NaSbSe2 (R-3m)
functional: DFT-HSE06
calculated direct gap Eg^dir: 1.41 eV
expt.: NaSbSe2 (Fm-3m): band gap 1.3 eV (298 K, approximate)

zinc blende ZnTe
functional: DFT-HSE06
magnetic moment per atom: 0.00 μB/atom

α-Cl2Hg3S2 (I213)
functional: HSE06+D3
atomic volume: 25.1 Å³ per atom
expt.: volume 25.52 Å³/atom (diffraction)

Br6PdSe2 (C2/m)
functional: HSEsol
calculated electronic band gap: 2.04 eV